Calculated properties

DFT (PBEsol) gives matlockite (PbFCl) in P4/nmm a volume of 19.8 Å³ per atom. When it is measured, the volume is 20.32 Å³/atom (diffraction).